Computed values

r2SCAN+SOC predicts that Cd2Fe3Si (space group R-3m) (+2.4% biaxial strain in the (0001) plane) has a total magnetic moment per atom of 1.26 μ_B/atom.
DFT-r2SCAN predicts that Fe$_{2}$La$_{2}$O$_{3}$S$_{2}$ (space group I4/mmm, No. 139) (remark: without LO-TO splitting) has a top zone-centre optical mode of 506 cm^-1.
DFT-PBEsol predicts that Zn$_{4}$SSe$_{2}$Te (space group Amm2, No. 38) has an electron effective mass of 0.10 mₑ.
HSE06+BSE predicts that the francium rubidium tantalum oxide FrRb$_{2}$TaO$_{4}$ (space group I-42m, No. 121) ((001)-plane biaxial strain: -2%) has an E$_{b}$^exc of the direct-exciton ground state of 0.739 eV and a RI at 589 nm (incl. excitons) of 1.786.
PET-OMAD-S (machine-learned potential) predicts that the cesium rubidium magnesium chloride CsRbMg$_{2}$Cl$_{6}$ (space group Fm-3m, No. 225) has a bulk modulus B$_{0}$ of 35 GPa.
AM05 gives the titanium nickel germanide TiNiGe (space group Pnma, No. 62) ((001)-plane biaxial strain: +1.5%) an energy relative to the unstrained structure of 5.492 meV per atom and an average in-plane stress (σ$_{xx}$ + σ$_{yy}$)/2 (tensile > 0) of 4.283 GPa.
DFT-PBEsol predicts that Fe$_{4}$Y$_{2}$Si$_{3}$Ge (space group Amm2, No. 38) ((001)-plane biaxial strain: +2.4%) has an atomic volume of 15.1 Å³/atom.
MS-B86bl gives intermetallic RuPt (space group P-3m1, No. 164) a formation energy from the elements of 0.00 eV atom⁻¹.
LDA (VWN) predicts that L10 PtCo has a total magnetic moment per atom of 1.10 μ_B/atom. Measurements on it find a net moment of 1.2 μB/atom.
SCAN predicts that Be2SeS (space group Cmmm) has an electron effective mass of 0.46 mₑ.
DFT-r2SCAN predicts that Hg5Se4Te (space group R-3m) has a formation energy from the elements of -0.10 eV atom⁻¹.
DFT-PBEsol gives Sb$_{4}$AlNAs$_{4}$ (space group I-4, No. 82) an atomic volume of 23.6 Å³/atom.
SevenNet-0 (machine-learned potential) predicts that the calcium silver sulfide CaAg$_{2}$S$_{2}$ (space group I4/mmm, No. 139) (remark: without LO-TO splitting) has a top zone-centre optical mode of 260 cm^-1.
DFT-PBEsol gives Ba$_{3}$STe$_{2}$ (space group P-3m1, No. 164) a static k value of 13.8.
DFT-HSE06 gives CaS$_{2}$ (calcium disulfide) (space group I4/mcm, No. 140) a calculated band-gap energy of 2.20 eV.
DFT-r2SCAN gives RuIn3 (space group P42/mnm) (remark: without LO-TO splitting) a top zone-centre optical mode of 246 cm^-1.